Task: estimate the HSE06 result for Bi₂Mg₂Ca in Fmmm.
Answer: cell volume per atom 30 Å^3/atom
When Bi2Mg2Ca (P-3m1) is measured, the volume is 29.57 Å³/atom (173 K, diffraction).

Task: estimate the PET-MAD-S 1.6+D3(BJ) (machine-learned potential) result for LaAt₃ in Cmcm.
Answer: cell volume per atom 41 Å^3/atom

Q: What does PBEsol give for Al₁₀Ni₂ScHf in I4/mmm?
A: The cell volume per atom is 16 Å^3/atom.

Task: estimate the PET-OMat-S (machine-learned potential) result for Pt3CuNiAl3 in I4mm.
Answer: cell volume per atom 14 Å^3/atom

Task: estimate the PBEsol result for Pt₄Co₃WMo in Cm.
Answer: cell volume per atom 13 Å^3/atom

Q: What does MACE-MPA-0 (machine-learned potential) give for Ni₂Co₂Ta₇Zr in Cmm2?
A: The cell volume per atom is 16 Å^3/atom.

Task: estimate the PET-OMat-S (machine-learned potential) result for AuCuAl2Te4 in C2.
Answer: cell volume per atom 29 Å^3/atom

Q: What does PET-OMAD-S (machine-learned potential) give for Pt₅P₂ in C2/c?
A: The cell volume per atom is 15 Å^3/atom.

Task: estimate the HSE06 result for Bi₂SnInNi₂ in P4₂/mcm.
Answer: cell volume per atom 22 Å^3/atom

Q: What does PET-MAD-S 1.6 (machine-learned potential) give for Au3InAl in P21/m?
A: The cell volume per atom is 19 Å^3/atom.

Q: What does r2SCAN+rVV10 give for ordered GeSe₀.₇₅Te₀.₂₅ in P2₁/m?
A: The cell volume per atom is 25 Å^3/atom.

Q: What does Stillinger-Weber (force field) give for HgCd₅S₃TeSe₂ in Cm?
A: The cell volume per atom is 27 Å^3/atom.